Simulation summary

Hf2VPtSi4 in Pm, No. 6, +2% axial strain in the [100] direction / DFT-r2SCAN / unit-cell edge length a 5.180 angstrom / b-axis lattice constant 3.587 angstrom / c-axis lattice parameter 6.917 angstrom / crystal density 9.279 g/cm3 / mean nearest-neighbour (NN) spacing 2.506 angstrom / shortest V nearest-neighbour distance 2.499 angstrom
CoAgNi in P3m1, No. 156 / DFT-PBEsol (remark: doubtful) / unit-cell edge length a 2.625 angstrom / c-axis lattice parameter 6.376 angstrom / crystal density 9.841 g/cm3 / mean nearest-neighbour (NN) spacing 2.466 angstrom / shortest Ag nearest-neighbour distance 2.625 angstrom / longest center-to-vertex distance in the Ag coordination polyhedron 2.738 angstrom
TaZn2 in P6_3/mmc, No. 194, biaxial ε_∥ = +2%, (0001) plane / DFT-PBE / unit-cell edge length a 5.161 angstrom / c-axis lattice parameter 8.006 angstrom / crystal density 11.21 g/cm3 / mean nearest-neighbour (NN) spacing 2.621 angstrom / shortest Ta nearest-neighbour distance 2.887 angstrom / longest center-to-vertex distance in the Ta coordination polyhedron 3.182 angstrom; vs measured: unstrained TaZn2 (MgZn2 type (C14), P63/mmc): a = 5.07, c = 8.21 Å
LiInSn2O6 in Pmm2, -0.5% biaxial strain in the (001) plane / DFT-PBEsol / unit-cell edge length a 3.436 angstrom / b-axis lattice constant 7.885 angstrom / c-axis lattice parameter 5.063 angstrom / crystal density 5.512 g/cm3 / mean nearest-neighbour (NN) spacing 2.001 angstrom / shortest O nearest-neighbour distance 1.924 angstrom
PbSnSSe in P4/mmm, No. 123 / DFT-PBE / unit-cell edge length a 4.277 angstrom / c-axis lattice parameter 6.028 angstrom / crystal density 6.580 g/cm3 / mean nearest-neighbour (NN) spacing 3.014 angstrom
BaCu3O4 in Cmmm, No. 65, biaxial ε_∥ = +1%, (001) plane / DFT (LDA) / unit-cell edge length a 5.474 angstrom / b-axis lattice constant 10.96 angstrom / c-axis lattice parameter 3.813 angstrom / crystal density 5.692 g/cm3 / mean nearest-neighbour (NN) spacing 2.011 angstrom / shortest O nearest-neighbour distance 1.896 angstrom; vs measured: BaCu3O4 (Cmmm): a = 5.5, b = 10.98, c = 3.92 Å (diffraction, on the paper's own axes)
W2Nb2Se7Te in Pm, No. 6, biaxial ε_∥ = +1.5%, (001) plane / r²SCAN+D3(BJ) / unit-cell edge length a 5.992 angstrom / b-axis lattice constant 3.459 angstrom / c-axis lattice parameter 12.97 angstrom / crystal density 7.622 g/cm3 / mean nearest-neighbour (NN) spacing 2.567 angstrom / shortest W nearest-neighbour distance 2.525 angstrom
ordered Sc0.5In0.5N in R-3m, No. 166, biaxial ε_∥ = -0.5%, (0001) plane / DFT-PBE / unit-cell edge length a 3.256 angstrom / c-axis lattice parameter 31.87 angstrom / crystal density 6.397 g/cm3 / mean nearest-neighbour (NN) spacing 2.287 angstrom / shortest Sc nearest-neighbour distance 2.255 angstrom / longest center-to-vertex distance in the Sc coordination polyhedron 2.286 angstrom
Y2ScInN4 in R3m, No. 160, biaxial ε_∥ = -3%, (0001) plane / DFT-PBE / unit-cell edge length a 3.285 angstrom / c-axis lattice parameter 33.12 angstrom / crystal density 6.335 g/cm3 / mean nearest-neighbour (NN) spacing 2.325 angstrom / shortest In nearest-neighbour distance 2.331 angstrom / longest center-to-vertex distance in the In coordination polyhedron 2.357 angstrom
ordered GaTe0.25Se0.75 in P3m1, No. 156, 2 GPa / PBE+D3(BJ) / unit-cell edge length a 3.811 angstrom / c-axis lattice parameter 31.17 angstrom / crystal density 5.450 g/cm3 / mean nearest-neighbour (NN) spacing 2.470 angstrom / shortest Se nearest-neighbour distance 2.481 angstrom / longest center-to-vertex distance in the Se coordination polyhedron 2.488 angstrom
CoAl in R-3m, No. 166, collinear AFM, moments changing sign from one (0001) plane to the next / DFT-PBEsol / unit-cell edge length a 2.680 angstrom / c-axis lattice parameter 11.53 angstrom / crystal density 5.970 g/cm3 / mean nearest-neighbour (NN) spacing 2.467 angstrom; vs measured: Co0.4989Al0.4989 (alloy, B2, Pm-3m): density = 6000 kg/m³ (polycrystal)
NaLiCr2F8 in Immm, No. 71 / DFT-PBEsol / unit-cell edge length a 6.055 angstrom / b-axis lattice constant 6.562 angstrom / c-axis lattice parameter 7.147 angstrom / crystal density 3.344 g/cm3 / mean nearest-neighbour (NN) spacing 1.929 angstrom
ordered Hg0.5Cd0.5S in P6_3mc, No. 186 / DFT-PBEsol / unit-cell edge length a 4.148 angstrom / c-axis lattice parameter 13.51 angstrom / crystal density 6.221 g/cm3 / mean nearest-neighbour (NN) spacing 2.534 angstrom / shortest S nearest-neighbour distance 2.529 angstrom / longest center-to-vertex distance in the S coordination polyhedron 2.549 angstrom
BaZrPI in R3m, -0.8% biaxial strain in the (10-10) plane / DFT-PBEsol / unit-cell edge length a 4.086 angstrom / c-axis lattice parameter 23.41 angstrom / crystal density 5.736 g/cm3 / mean nearest-neighbour (NN) spacing 2.827 angstrom / shortest I nearest-neighbour distance 3.104 angstrom / longest center-to-vertex distance in the I coordination polyhedron 3.122 angstrom
Co4GeSi3 in P21, at 10 GPa / DFT-PBE / unit-cell edge length a 6.228 angstrom / b-axis lattice constant 4.417 angstrom / c-axis lattice parameter 6.264 angstrom / crystal density 7.567 g/cm3 / mean nearest-neighbour (NN) spacing 2.306 angstrom / shortest Co nearest-neighbour distance 2.287 angstrom
AuBiH4 in Cmmm, at 6 GPa / PBE+D3(BJ) / unit-cell edge length a 6.204 angstrom / b-axis lattice constant 6.637 angstrom / crystal density 10.05 g/cm3 / shortest Bi nearest-neighbour distance 2.107 angstrom / longest center-to-vertex distance in the Bi coordination polyhedron 2.107 angstrom / relative volume change -10.70 %